YbCoGa5 (P4/mmm): calculated and measured properties

Volume
- calculated, DFT (r2SCAN): 16.54 Å³/atom
- measured: 16.87 Å³/atom (298 K, diffraction)

Band gap
- calculated, DFT (r2SCAN): 0.00 eV
- measured: 0 eV (a metal, no gap)